DFT results

According to r2SCAN with independent particles and r2SCANh's gap, at 2000 nm, Ag2HgGeTeS3 in P1 (gap: own, wavelength: 2000, thickness: 500) has a refractive index at 2000 nm, if that lies below the direct gap of 2.83 and a birefringence at 2000 nm, if that lies below the direct gap of 0.185. According to DFT-HSE06, Sc2GeI2 in R-3m has a theoretical least direct gap of 1.18 eV. At the DFT-r2SCAN level, orthorhombic CoHoSi2(151) surface in Cmcm, no. 63 (NM calculation) shows a surface energy of 1.73 J/m². At the DFT-r2SCAN level, tetragonal ordered ZnSe0.5S0.5 in P-4m2, no. 115 shows a lattice thermal conductivity in its best direction at 300 K by the Boltzmann equation in r2SCAN of 19.94 W/(m K) and a rise in the lattice thermal conductivity in r2SCAN at 300 K with one isotope of each element of 5.1 %. According to AMSET without the carriers' screening of phonons (r2SCAN's bands fitted to HSE06's, with spin-orbit coupling), orthorhombic HgMg2S3 in Cmc21, no. 36 (temperature: 600, bands: hse06, carriers: electrons, doping: 19) has a mobility of electrons at 600 K by AMSET of 28 cm²/(V s), a mobility of electrons at 600 K by AMSET along the second-best axis of 29 cm²/(V s), a share of polar phonons in the pure crystal's scattering of electrons at 600 K of 96 %, a rate at which polar phonons scatter electrons in the pure crystal at 600 K of 203.2 per ps, a mobility with 10¹⁹ electrons per cm³ at 600 K by AMSET of 24 cm²/(V s) and a conductivity with 10¹⁹ electrons per cm³ at 600 K by AMSET of 39 S/cm. When AgGaS2 (I-42d) is measured, the thermal conductivity is 1.5 W/(m K) (in the basal plane, 293 K) and the thermal conductivity is 1.4 W/(m K) (along c, 300 K). According to DFT-r2SCAN, chalcopyrite AGS has a lattice thermal conductivity along a at 300 K by the Boltzmann equation in r2SCAN of 1.08 W/(m K), a lattice thermal conductivity along b at 300 K by the Boltzmann equation in r2SCAN of 1.08 W/(m K), a lattice thermal conductivity along c at 300 K by the Boltzmann equation in r2SCAN of 0.92 W/(m K), a free path beyond which half of the heat is carried at 300 K by the Boltzmann equation in r2SCAN of 12.2 nm, a mean lattice thermal conductivity with one isotope of each element at 300 K by the Boltzmann equation in r2SCAN of 1.03 W/(m K) and a share of the heat-carrying phonons' scattering that is by four-phonon collisions at 300 K by the Boltzmann equation in r2SCAN of 32.8 %. At the DFT-r2SCAN level, trigonal Cu2Li3Pd4 in P-3m1, no. 164 shows a magnetic moment of 0.00 μB per atom. At the linear response in PBEsol, with spin-orbit coupling level, monoclinic Nb2Ta2Ti in C2/m, no. 12 shows an electron-phonon coupling λ, with spin-orbit coupling of 1.41. According to r2SCAN+rVV10, CaGeSe2 in P4/mmm has a magnetic moment of 0.00 μB per atom. At the DFT-PBEsol level, orthorhombic Ca2InN in Cmcm, no. 63 shows a shear modulus of 34 GPa and a Young's modulus of 82 GPa. Experimentally, Ga2S3 (Cc) has a band gap of 3.2 eV. According to DFT-HSE06, alpha′-gallium sesquisulfide in Cc, no. 9 has a theoretical least direct gap of 2.98 eV. At the DFT-r2SCAN level, orthorhombic CaLi4Zn2 in Cmmm, no. 65 shows a formation energy of -0.11 eV per atom.